DFT results

* Al1 In1 S2 Se1 (Cmc21, orthorhombic), ε_biax = -1.5% in the (010) plane: r2SCAN+D3(BJ) atomic volume 22.9 A^3/atom
* RbCuSi2 (P42/mmc): AM05 atomic volume 43.4 A^3/atom
* Ba4 Ge3 O12 Sn1 (P1, triclinic), ε_biax = -1% in the (001) plane: HSE06 atomic volume 17.3 A^3/atom
* BaCu2O2 (I41/amd), +1.5% biaxial strain in the (110) plane: r²SCAN atomic volume 16.6 A^3/atom [expt.: unstrained BaCu2O2 (I41/amd): volume 16.48 Å³/atom (diffraction)]
* Cr1 Li2 O4 Pb1 (I-42m, tetragonal): r²SCAN atomic volume 12.1 A^3/atom
* Hf2Mn3Ir (R-3m), spins up-up-down: PBEsol atomic volume 14.4 A^3/atom
* B1 C1 Cu2 In2 Rh4 (I4/mmm, tetragonal): r2SCAN+SOC atomic volume 13.4 A^3/atom
* Cu1 In3 (P63/mmc, hexagonal): PBEsol atomic volume 21.9 A^3/atom
* TiCuB (P-3m1): PET-OMat-S (machine-learned potential) atomic volume 11.7 A^3/atom
* rhombohedral double perovskite Ba2BiTaO6, -1.6% [11-20] uniaxial strain: PET-OMat-S (machine-learned potential) (remark: doubtful: the cells may differ in a second way, such as a distortion that only some of them made, so their differences needn't come from the stated change) atomic volume 16.2 A^3/atom
* Ni6 Ti7 (R-3m, rhombohedral), ε_biax = +0.75% in the (0001) plane: PBEsol atomic volume 13.3 A^3/atom
* Hf1 Na1 Nb1 O6 Sr1 (F-43m, cubic), ε_biax = +3% in the (001) plane: LAK atomic volume 14.2 A^3/atom
* Sr2Ti2Bi2OF2 (I4/mmm): PBEsol atomic volume 19.8 A^3/atom
* La2 Ni2 O5 (C2/c, monoclinic), under 2 GPa pressure: PET-OMat-S (machine-learned potential) atomic volume 12.9 A^3/atom
* Ag2 Ge1 S2 Se2 Sr1 (P1, triclinic), ε_biax = -1% in the (010) plane: PBEsol atomic volume 23.1 A^3/atom
* Nb2 Os3 Sn2 (R3m, rhombohedral): AM05 atomic volume 17.5 A^3/atom